Compound  Symmetry  System  experiment  Method  Remark  Result
half-Heusler HfRhAs  -  neutral rhodium self-interstitial ($\mathrm{Rh_{i}}$), 24-atom cell  -  r2SCAN+rVV10  -  net spin moment of the cell 1.074 μB; largest spin moment on one atom 0.547 μB
Sr$_2$SnO$_4$  P4$_2$/ncm  -  Sr2SnO4 (Cmce): optical gap = 4.6 eV (roughly, at an unstated temperature, by optical absorption)  HSE  -  calculated widest gap near the Fermi level 4.641 eV; calculated gap between filled and empty levels 4.641 eV
K$_2$CuO$_2$  -  (110)-oriented film, about 11 Å thick (on the ordered crystal's own axes), with Ni for the outermost Cu  -  r²SCAN  -  net magnetic moment 0.30 μB/atom
VAl$_{12}$  Im$\bar{3}$  mercury atom occupying an aluminum lattice site ($\mathrm{Hg_{Al}}$), 1 in 24  -  r²SCAN  -  substitution energy 0.78 eV
Ge$_6$Si$_5$C  Pm  -  -  r²SCAN  -  lattice constant a 6.611 Å; lattice constant b 3.820 Å; lattice constant c 9.340 Å
TaTiV$_3$Cu  R3m  -  -  LDA  -  density of states within about 0.4 eV of the Fermi level 1.218 states/eV per atom
ZnCr2GeO6  R3  Sn substituting for Ge, 1 in 4  -  r2SCAN+rVV10  -  net spin moment of the cell 24 μB; largest spin moment on one atom 2.592 μB
Ru$_5$Co  R32  neutral cobalt-site vacancy (VCo), 24-atom cell, Ru-rich  -  LDA  doubtful: it includes the strain energy of another functional's geometry  formation energy 2.97 eV